DFT results

Cs2TlVF6 (R-3m) | PBE+U | a: 6.640 Å | lattice parameter c: 16.38 Å
iron monoaluminide (FeAl) (Pm-3m, cubic), at p = 5 GPa | PBEsol | a: 2.822 Å | theoretical density: 6.119 g/cc | mean NN distance: 2.444 Å | shortest center-to-vertex distance in the Fe coordination polyhedron: 2.444 Å | longest Fe–X distance (X = first-shell neighbor): 2.444 Å | volumetric change: -2.451 %; vs expt.: FeAl (Pm-3m) at ambient pressure: density = 5.6 g/cm³; FeAl (body-centred cubic, Pm-3m) at ambient pressure: a = 2.913 Å
B2 YZn (Pm-3m), -1% biaxial strain in the (111) plane | PBEsol | a: 3.503 Å | theoretical density: 5.960 g/cc | mean NN distance: 3.023 Å | shortest center-to-vertex distance in the Zn coordination polyhedron: 3.023 Å | longest Zn–X distance (X = first-shell neighbor): 3.066 Å | strain component in the direction normal to (111): 0.585 %; vs expt.: unstrained YZn (Pm-3m): a = 3.578 Å (diffraction)
cubic perovskite strontium ferrate(IV) (Pm-3m, cubic), AFM stacking of FM (001) layers | PBE | a: 3.856 Å | theoretical density: 5.547 g/cc | mean NN distance: 2.083 Å; vs expt.: SrFeO3 (cubic perovskite, Pm-3m): a = 3.851 Å; SrFeO3 (perovskite, Pm-3m): density = 5.488 g/cm³ (from unit-cell volume)
TiMo3Se3Te5 (P3m1, trigonal), (0001)-plane biaxial strain: -3% | rev-vdW-DF2 | a: 3.383 Å | lattice parameter c: 27.62 Å | theoretical density: 7.345 g/cc | mean NN distance: 2.630 Å | shortest center-to-vertex distance in the Mo coordination polyhedron: 2.546 Å | longest Mo–X distance (X = first-shell neighbor): 2.718 Å
Ho2CrAs2 (P3m1, trigonal) | PBE | a: 4.317 Å | lattice parameter c: 13.36 Å
CuAl4 (I4/mmm, tetragonal) | PBEsol | a: 2.822 Å | lattice parameter c: 18.78 Å | theoretical density: 3.809 g/cc | mean NN distance: 2.684 Å
NbTi3O8 (C2/m) | PBE | a: 9.413 Å | length of lattice vector b: 5.986 Å | lattice parameter c: 4.706 Å | theoretical density: 4.566 g/cc | mean NN distance: 1.984 Å | β (conventional cell): 90.48 degrees
CuPt-type InGaAs2, (0001)-plane biaxial strain: +1.6% | PBE | a: 4.291 Å | lattice parameter c: 20.58 Å | theoretical density: 5.078 g/cc | mean NN distance: 2.554 Å | shortest center-to-vertex distance in the As coordination polyhedron: 2.488 Å | longest As–X distance (X = first-shell neighbor): 2.679 Å
WGeSi (C2/m) | r²SCAN | a: 12.66 Å | length of lattice vector b: 3.270 Å | lattice parameter c: 8.632 Å | theoretical density: 11.06 g/cc | mean NN distance: 2.610 Å | β (conventional cell): 106.9 degrees
YSc2N3 (I4/mmm, tetragonal), (110)-plane biaxial strain: -0.75% | PBEsol | a: 3.265 Å | lattice parameter c: 13.68 Å | theoretical density: 5.030 g/cc | mean NN distance: 2.197 Å | shortest center-to-vertex distance in the N coordination polyhedron: 2.147 Å | longest N–X distance (X = first-shell neighbor): 2.357 Å
Co10Pd5Ni (Pm, monoclinic), -1% uniaxial strain parallel to [001] | PBEsol | a: 4.453 Å | length of lattice vector b: 5.209 Å | lattice parameter c: 8.162 Å | theoretical density: 10.35 g/cc | mean NN distance: 2.451 Å | shortest center-to-vertex distance in the Pd coordination polyhedron: 2.529 Å
GeSi2 (Imm2, orthorhombic), (001)-plane biaxial strain: -0.8% | PBEsol | a: 3.866 Å | length of lattice vector b: 11.58 Å | lattice parameter c: 5.531 Å | theoretical density: 3.456 g/cc | mean NN distance: 2.360 Å | shortest center-to-vertex distance in the Si coordination polyhedron: 2.343 Å
AlOCl (Pmmn), -1% uniaxial strain along [100] | PBE+D3(BJ) | a: 3.118 Å | length of lattice vector b: 3.647 Å | lattice parameter c: 7.837 Å | theoretical density: 2.923 g/cc | mean NN distance: 2.014 Å | shortest center-to-vertex distance in the O coordination polyhedron: 1.874 Å; vs expt.: AlOCl (Pmmn): a = 3.61, b = 3.62, c = 7.67 Å (diffraction, on the paper's own axes); unstrained AlOCl (Pmmn): density = 2.6 g/cm³ (powder, X-ray density, X-ray diffraction)
SnGe (I-4m2, tetragonal), (110)-plane biaxial strain: -1% | PBE | a: 5.543 Å | lattice parameter c: 3.050 Å | theoretical density: 6.783 g/cc | mean NN distance: 2.874 Å | shortest center-to-vertex distance in the Ge coordination polyhedron: 2.874 Å | longest Ge–X distance (X = first-shell neighbor): 3.050 Å
HfZr3O8 (I-42m, tetragonal) | PBE | a: 5.115 Å | lattice parameter c: 10.54 Å | theoretical density: 6.987 g/cc | mean NN distance: 2.076 Å
Re3Mn3In2C2 (P4mm) | PBEsol (remark: not the ground state) | a: 4.036 Å | lattice parameter c: 7.994 Å | theoretical density: 12.46 g/cc | mean NN distance: 2.139 Å
TaW2Mo (P2/m, monoclinic), (001)-plane biaxial strain: +2.25% | PBEsol | a: 2.819 Å | length of lattice vector b: 4.594 Å | lattice parameter c: 5.162 Å | theoretical density: 16.30 g/cc | mean NN distance: 2.696 Å | shortest center-to-vertex distance in the Mo coordination polyhedron: 2.698 Å
C14 HfAl2, (0001)-plane biaxial strain: +2% | r²SCAN | a: 5.326 Å | lattice parameter c: 8.563 Å | theoretical density: 7.339 g/cc | mean NN distance: 2.764 Å | shortest center-to-vertex distance in the Hf coordination polyhedron: 3.082 Å | longest Hf–X distance (X = first-shell neighbor): 3.269 Å; vs expt.: unstrained HfAl2 (P63/mmc): a = 5.241, c = 8.674 Å (powder X-ray diffraction), density = 7.532 g/cm³ (X-ray)
ZrPdS4 (P2/m, monoclinic), (100)-plane biaxial strain: -1.2% | rVV10 | a: 5.728 Å | length of lattice vector b: 3.626 Å | lattice parameter c: 5.972 Å | theoretical density: 4.365 g/cc | mean NN distance: 2.487 Å | shortest center-to-vertex distance in the Pd coordination polyhedron: 2.457 Å
Na3CuO3 (P4_2/mnm, tetragonal), (110)-plane biaxial strain: +1.5% | PBEsol | a: 9.198 Å | lattice parameter c: 4.502 Å | theoretical density: 3.149 g/cc | mean NN distance: 2.018 Å | shortest center-to-vertex distance in the Cu coordination polyhedron: 1.827 Å | longest Cu–X distance (X = first-shell neighbor): 1.883 Å
Pb2SnTiO6 (P4/mmm), at 9 GPa | PBEsol | a: 5.561 Å | lattice parameter c: 3.952 Å | theoretical density: 9.200 g/cc | mean NN distance: 2.107 Å | shortest center-to-vertex distance in the Sn coordination polyhedron: 1.976 Å | longest Sn–X distance (X = first-shell neighbor): 2.016 Å
Ag2PdPbO4 (I-4m2, tetragonal), at p = 3 GPa | PBEsol | a: 4.544 Å | lattice parameter c: 10.07 Å | theoretical density: 9.478 g/cc | mean NN distance: 2.186 Å | shortest center-to-vertex distance in the Pd coordination polyhedron: 2.001 Å | longest Pd–X distance (X = first-shell neighbor): 2.001 Å
TiCoCu2 (P4mm, tetragonal) | PBEsol | a: 3.038 Å | lattice parameter c: 5.248 Å | theoretical density: 8.020 g/cc | mean NN distance: 2.449 Å | shortest center-to-vertex distance in the Cu coordination polyhedron: 2.454 Å | longest Cu–X distance (X = first-shell neighbor): 3.038 Å